Simulation summary

When IrCoCuAl intermetallic (F4̄3m) is calculated with optPBE-vdW (remark: doubtful: it includes the strain energy of another functional's geometry), the E_f is -0.27 eV atom⁻¹.
We ran HSE06 on the (001) surface of La2GaTe (Cmcm) (13.1 Å film) and found that its vacuum work function is 2.72 eV.
When the (112̄0) face of strontium indium aluminum germanide SrInAlGe₂ (P3m1) (4.4 Å film) is calculated with HSE12s, the calculated Eg (direct) is 0.832 eV.
When Ag₂InSe₂S (Cc) is calculated with PET-OMat-S (machine-learned potential), the isotropic shear modulus μ (Hill approximation) is 9.11 GPa, the Young's modulus (Voigt–Reuss–Hill average) is 25.72 GPa, the Hill-averaged Poisson ratio is 0.411, the polycrystalline longitudinal elastic wave velocity vl is 3.355 km/s, the transverse sound velocity vt of the polycrystalline aggregate is 1.302 km/s and the Debye characteristic temperature from elastic data is 146.8 K.
We ran r2SCAN on the (100) surface of In2SeS (P2/m) (13.9 Å film) (remark: doubtful: it includes the strain energy of another functional's geometry) and found that its surface formation energy is 0.76 J m-2.
When a substitutional Mn impurity at the Nb site (Mn_{Nb}) (12-fold site) in niobium boride Nb₃B₂ (P4/mbm) (4.17% Mn) is calculated with SOGGA, the DOS near EF (about ±0.4 eV) is 0.333 states/eV per atom.
When neutral Al on the Ti site (Al_{Ti}) (next to 8 Al, 1 Ta and 3 Ti) in Ti₅TaAl₆ intermetallic (Cmmm) (36-atom cell) is calculated with HSE06, the DOS near EF (about ±0.4 eV) is 0.498 states/eV per atom.
We ran r2SCAN on beta-SrCN₂ and found that its cell parameter a is 3.972 angstrom and its c lattice constant is 15.10 angstrom. As measured, it has a = 3.973, c = 15.028 Å (293 K, diffraction).
We ran r2SCAN on a sheet of Nb2Mo3S7Se3 (remark: doubtful) and found that its valence band maximum below the vacuum level is 6.07 eV.
When the (100) face of hafnium zirconium nitride HfZr₅N₅ (C2/m) (14.5 Å film) is calculated with r2SCAN, the average distance from each atom to its closest neighbor is 2.211 angstrom, the separation of the film's two opposite outermost atomic planes is 13.01 angstrom and the shortest nearest-neighbor distance is 2.120 angstrom.
We ran vdW-DF-C09 on a neutral missing Ag atom (v_{Ag}) (next to 9 Ag and 3 Au) in AuAg₃ intermetallic (C2/m) (36-atom cell) and found that its DOS near EF (about ±0.4 eV) is 0.269 states/eV per atom.
When a neutral Se vacancy (site 5 of 5) in W3MoS3Se5 (P3m1) (36-atom cell, from the pure elements) is calculated with SevenNet-l3i5+D3(BJ) (machine-learned potential), the ΔEf is 2.47 eV.
When a substitutional Bi impurity at the Se site (Bi_{Se}) in LaAgSeTe (R3̄m) (1 in 8) is calculated with WC (remark: doubtful: the moment doesn't fit the electron count, so bands are partly filled on this k-mesh), the calculated largest spacing between adjacent energy levels near the Fermi level is 0.649 eV and the calculated energy of the lowest unoccupied state relative to the highest occupied state is 0.000 eV.
When the barium rhodium bismuth oxide BaRhBiO₆ (P312) is calculated with PBEsol, the cell parameter a is 5.424 angstrom, the c lattice constant is 5.669 angstrom, the ρ is 6.269 g/cm³, the average distance from each atom to its closest neighbor is 2.045 angstrom and the shortest nearest-neighbor distance is 1.942 angstrom.
When the (100) surface of Cs2NiH4 (I4/mmm) (6.1 Å film) is calculated with MS0, the valence band maximum below the vacuum level is 2.71 eV.
We ran SCAN+rVV10 on Rh2Ir3Pt3 (C222) and found that its DOS near EF (about ±0.4 eV) is 1.101 states/eV per atom and its mixing energy relative to RhPt₃ and RhIr₃ in the I4/mmm structure is 38.46 meV/atom.
When a substitutional Cu impurity at the Ni site (Cu_{Ni}) in rhodium nickel silicide RhNiSi₂ (P4mm) (1 in 8) is calculated with HSE03, the DOS near EF (about ±0.4 eV) is 0.240 states/eV per atom.
We ran mBEEF on a substitutional Tl impurity at the In site (Tl_{In}) (next to 10 In and 2 Y) in YIn₇ intermetallic (Fm3̄m) (1 in 28) (remark: doubtful: it includes the strain energy of another functional's geometry) and found that its substitution energy is 0.14 eV.
We ran PBEsol on Sb substituting for Sn in SrMg6Sn2 (P4/mmm) (1 in 8) and found that its substitution energy is -0.25 eV.
We ran r²SCAN+rVV10 on the (11-20) surface of Mn4AuC2As (P-6m2) (4.4 Å film) and found that its vacuum work function is 4.71 eV.
We ran HSE06 on the (101̄0) face of Ag₃CuIn₃ intermetallic (P6₃/mmc) (14.4 Å film) and found that its calculated bandgap energy is 0.00 eV.
We ran rVV10 on TaRuRh₂ intermetallic (Cmcm) and found that its atomic volume is 15.1 A^3/atom.
When the (101̄0) face of magnesium lanthanum germanide Mg₆La₂Ge₃ (P6̄2m) (7.1 Å film) is calculated with r2SCAN, the surface formation energy is 0.98 J m-2.
We ran PET-OMAD-S (machine-learned potential) on Ti₄GaC₂S (P6̄m2) (remark: without LO-TO splitting) and found that its ω_max(Γ) is 634 cm^-1.
We ran r2SCAN on a substitutional Ru impurity at the Fe site (Ru_{Fe}) (13-fold site) in epsilon-Fe₅Al₈ (1 in 10) and found that its cell parameter a is 8.819 angstrom, its mean distance between the dopant and its 13 nearest neighbours is 2.700 angstrom and its volume change per atom is 1.530 %.
We ran r²SCAN+SOC on the tantalum tungsten molybdenum phosphide TaWMoP₃ (P6̄m2) and found that its DOS near EF (about ±0.4 eV) is 0.411 states/eV per atom.
We ran r2SCAN on a substitutional Nb impurity at the In site (Nb_{In}) in indium arsenide InAs (12.5% Nb) and found that its net magnetic moment of the simulation cell (spin only) is 1.969 μB and its highest spin moment of any atom is 1.300 μB.
When the (100) surface of LaNi2BiSb (P4/nmm) (4.5 Å film) is calculated with r2SCAN, the vacuum work function is 3.99 eV.
When a slab cut parallel to the (110) plane of hafnium titanium selenide HfTi₂Se (about 10 Å thick (on the ordered crystal's own axes), with Mo for the outermost Ti) is calculated with PBEsol, the vacuum work function is 3.71 eV.
When a substitutional As impurity at the Te site (As_{Te}) in Mg₂SeTe (P4/mmm) (1 in 8) is calculated with PBEsol, the substitution energy is 1.26 eV.
We ran LDA on the (001) face of beryllium thallium bromide BeTlBr₃ (C2/m) (21.7 Å film) (remark: doubtful: it includes the strain energy of another functional's geometry) and found that its surface formation energy is 0.09 J m-2.
When the (100) surface of Pt2CuIn (I4/mmm) (8.1 Å film) is calculated with PBEsol, the DOS near EF (about ±0.2 eV) is 0.439 states/eV per atom.